TlBiS2 in R-3m, at 4 GPa; GGA-PBEsol; average volume per atom: 24.3 Å³/atom; vs expt.: TlBiS2 (R-3m) at ambient pressure: volume = 26.59 Å³/atom (295 K, diffraction)
ZrPtSi in #216; revTPSS; average volume per atom: 18.7 Å³/atom; vs expt.: ZrPtSi (Pnma): volume = 16.17 Å³/atom (295 K, diffraction)